{"formula": "LaNi4Sn", "sg": "P-6m2", "xc": "DFT (PBEsol)", "density [g/cm³]": 8.62, "states at Fermi level [per eV per atom]": 0.53}
{"formula": "trigonal F₆In₂Si", "sg": "P3̄m1", "xc": "r2SCAN+rVV10", "density [g/cm³]": 4.62, "energy above competing phases [meV/atom]": 15, "cohesive energy [eV/atom]": 4.48}
{"formula": "rhombohedral I₃IrTe₆", "sg": "R3̄c", "xc": "r2SCAN+D4", "volume [Å³/atom]": 35}
{"formula": "NiSi4P3", "sg": "Pmn21", "xc": "DFT (r2SCAN)", "magnetic moment [μB/atom]": 0.0}
{"formula": "wurtzite OZn", "xc": "an optimally tuned hybrid with spin-orbit coupling", "theoretical band gap [eV]": 3.2, "experiment": "band gap = 3.35 eV (wurtzite, 300 K, direct)"}
{"formula": "orthorhombic ordered Sn₀.₅Ge₀.₅O₂", "sg": "Cmmm", "xc": "a calculation of effective masses (r2SCAN on HSE06's structure, without spin-orbit coupling)", "hole mass in the lightest direction [mₑ]": 1.33, "hole mass in the heaviest direction [mₑ]": 1.85, "holes' distance to the next band at their edge [eV]": 0.79, "least vertical distance from the electrons' band to the next, near its edge, in r2SCAN [eV]": 4.54, "holes' least distance to the next band, among the states near their edge [eV]": 0.62}
{"formula": "CaMgIn", "sg": "Pnma", "xc": "DFT (r2SCAN)", "volume [Å³/atom]": 27}
{"formula": "monoclinic P₄PdPt", "sg": "P2₁/c", "xc": "hybrid DFT (HSE06)", "magnetic moment [μB/atom]": 0.0}
{"formula": "monoclinic Ni₃Pt₂S₉Si₂", "sg": "C2/m", "xc": "DFT (r2SCAN)", "formation energy [eV/atom]": -0.5}
{"formula": "RuRhSb2", "sg": "Pmn21", "xc": "r2SCAN+rVV10", "formation energy [eV/atom]": -0.4}
{"formula": "orthorhombic AsMgSb", "sg": "I2₁2₁2₁", "xc": "HSE06 with spin-orbit coupling", "excess of the least direct gap over the band gap by HSE06 with spin-orbit coupling [eV]": 0.00, "narrowing of HSE06's band gap by spin-orbit coupling [eV]": 0.09}
{"formula": "tetragonal C₄K₂N₄Pd", "sg": "I4₁/amd", "xc": "hybrid DFT (HSE06)", "theoretical least direct gap [eV]": 5.81, "density [g/cm³]": 2.23, "energy above competing phases [meV/atom]": 86}
{"formula": "tetragonal Al₄Ni₂TiZn", "sg": "I4/mmm", "xc": "phonons alone in r2SCAN, at 300 K", "mean free path of electrons at 300 K in r2SCAN [nm]": 8.9}
{"formula": "trigonal AlGeNa₄", "sg": "P3̄m1", "xc": "DFT (r2SCAN)", "formation energy [eV/atom]": -0.1}
{"formula": "Na4HgP2", "sg": "R-3m", "xc": "an independent-particle absorption spectrum (r2SCAN+rVV10, shifted to HSE06's gap)", "remark": "by direct transitions alone, 0.48 eV above the indirect gap", "photon energy at which absorption reaches 1 per μm [eV]": 2.07}
{"formula": "hexagonal NScZr₂", "sg": "P6₃/mmc", "xc": "DFT (r2SCAN)", "theoretical band gap [eV]": 0.0}
{"formula": "tetragonal HNb", "sg": "I4̄m2", "xc": "DFT (PBEsol)", "resistivity at 300 K [μΩ cm]": 10}
{"formula": "monoclinic FI₂KO₅", "sg": "P2₁", "xc": "DD-r2SCANH with spin-orbit coupling", "excess of the least direct gap over the band gap by DD-r2SCANH [eV]": 0.15}
{"formula": "trigonal Cl₆HfPb", "sg": "P3̄1c", "xc": "r2SCAN, of the electrons alone, at long wavelengths", "birefringence": 0.050, "refractive index": 1.964}
{"formula": "orthorhombic K₂Se₂Te", "sg": "Imm2", "xc": "hybrid DFT (HSE06)", "theoretical least direct gap [eV]": 1.38}
{"formula": "SrMgGe", "sg": "P4/nmm", "xc": "r2SCAN+rVV10", "theoretical band gap [eV]": 0.0}
{"formula": "orthorhombic Al₂PtSr", "sg": "Cmcm", "xc": "DFT (r2SCAN)", "magnetic moment [μB/atom]": 0.0}
{"formula": "monoclinic As₂O₈Pb₃", "sg": "P2₁/c", "xc": "r2SCAN+rVV10", "volume [Å³/atom]": 15, "experiment": "volume = 15.04 Å³/atom (diffraction)"}
{"formula": "orthorhombic Zn₂H₄C(CO₃)(OH)₂", "sg": "Cmm2", "case": "element: C", "xc": "r2SCAN, with a core hole", "mean C 1s binding energy with a core hole [eV]": 285.29, "range of the C 1s binding energies over the sites [eV]": 5.50}
{"formula": "monoclinic AgBiLi₂Se₃", "sg": "Cc", "xc": "G0W0@r2SCAN (with r2SCAN's spin-orbit coupling added)", "theoretical least direct gap by G0W0 with spin-orbit coupling [eV]": 2.51, "theoretical excess of the least direct gap over the band gap by G0W0 with spin-orbit coupling [eV]": 0.28}
{"formula": "monoclinic ClO₄Ta", "sg": "Pm", "xc": "r2SCAN+rVV10", "formation energy [eV/atom]": -1.6}
{"formula": "hexagonal Ca₂Cu₂HP₂", "sg": "P6̄m2", "xc": "DFT (PBEsol)", "logarithmic mean energy of the phonons that couple [meV]": 26.1, "product of λ and the phonons' mean square energy [meV²]": 693}
{"formula": "rhombohedral AgI₂", "sg": "R3̄m", "xc": "r2SCAN+rVV10 with independent particles and HSE06's gap, where absorption reaches 1 per μm", "photon energy at which absorption reaches 1 per μm [eV]": 2.56}
{"formula": "NaSnP", "sg": "R3m", "xc": "r2SCAN+rVV10", "density [g/cm³]": 3.77, "cohesive energy [eV/atom]": 3.10}
{"formula": "tetragonal ordered Cs₀.₅Li₀.₅Cl", "sg": "P4/nmm", "xc": "hybrid DFT (HSE06)", "theoretical band gap [eV]": 6.6}
{"formula": "PbThTe", "sg": "P4/nmm", "xc": "r2SCAN+rVV10", "density [g/cm³]": 10.30, "cohesive energy [eV/atom]": 5.03, "states at Fermi level [per eV per atom]": 0.27}
{"formula": "orthorhombic FO₃SrV", "sg": "Pnma", "xc": "hybrid DFT (HSE06)", "theoretical band gap [eV]": 4.4}